BaSrSi4 [P6/mmm] by PET-OMat-S (machine-learned potential) => volume 24.2 Å³ per atom
tetragonal calcium iron iridium germanide CaFeIrGe2 [I-4m2, no. 119], ε_biax = -0.75% in the (100) plane by PBEsol => volume 16.7 Å³ per atom
tetragonal RhCo3Ag3Cu intermetallic [P-4m2, no. 115] by MACE-MPA-0 (machine-learned potential) => volume 14.2 Å³ per atom
rhombohedral CuAs2PtO6 [R3, no. 146] by PBEsol => volume 12.7 Å³ per atom
rhombohedral Mg4CdSe2Te3 [R3m, no. 160] by PBEsol => volume 30.7 Å³ per atom
SrAsH [R3m], +1.5% biaxial strain in the (0001) plane by PBEsol => volume 21.8 Å³ per atom
monoclinic C8H18As2O4 [C2/m, no. 12] by r2SCAN+rVV10 => volume 10.3 Å³ per atom
TiAl3-type Pd3In [I4/mmm], -1% biaxial strain in the (001) plane by r2SCAN => volume 16.0 Å³ per atom
ZrNi2Si2 [I4/mmm], +2% biaxial strain in the (001) plane by HSE06 => volume 13.7 Å³ per atom [measured: unstrained ZrNi2Si2 (I4/mmm): volume 13.61 Å³/atom (diffraction)]
monoclinic barium calcium niobium sulfide Ba2CaNbS6 [C2/m, no. 12] by r2SCAN => volume 25.9 Å³ per atom
cubic Mg3GeO [Pm-3m, no. 221] by MACE-MPA-0 (machine-learned potential) => volume 15.6 Å³ per atom
γ-gallium(II) selenide, +1.6% [1-100] uniaxial strain by rev-vdW-DF2 => volume 25.1 Å³ per atom [measured: unstrained GaSe (P63/mmc): volume 24.24 Å³/atom (diffraction)]
HfZrTiN3 [Cm] by r2SCAN => volume 11.1 Å³ per atom
trigonal manganese scandium antimonide MnScSb2 [P-3m1, no. 164] by HSE06 => volume 24.2 Å³ per atom
tetragonal copper gallium telluride CuGa2Te4 [I-42m, no. 121], Fmm2 symmetry before geometry optimization by rMS-RPBEl => volume 29.8 Å³ per atom
Sn3GeO8 [Immm], -0.8% biaxial strain in the (001) plane by MACE-MPA-0 (machine-learned potential) => volume 11.7 Å³ per atom
monoclinic GdSiO [C2/m, no. 12] by PBEsol => volume 17.3 Å³ per atom
tetragonal scandium platinum antimonide ScPt5Sb [P4/mmm, no. 123] by rMS-RPBEl => volume 17.1 Å³ per atom
ZnAc2O4 [I4/mmm], -0.5% biaxial strain in the (001) plane by PBEsol => volume 14.5 Å³ per atom
CuTlO2 [P-4m2] by BEEF-vdW => volume 15.5 Å³ per atom
Ag2YGaGeO6 [C2] by MACE-MPA-0 (machine-learned potential) => volume 14.8 Å³ per atom
rhombohedral tin bismuth niobium oxide Sn2BiNbO6 [R3, no. 146], +3% [11-20] uniaxial strain by rev-vdW-DF2 => volume 17.8 Å³ per atom
tetragonal silver cadmium aluminum telluride AgCd2AlTe4 [I-42m, no. 121] by AM05 => volume 32.2 Å³ per atom
orthorhombic Al4N2AsSb [Pmm2, no. 25], ε_biax = +1% in the (100) plane by PET-OMAD-S (machine-learned potential) (remark: doubtful: it relaxed to a cell whose proportions differ from the given one's by over 8%) => volume 16.8 Å³ per atom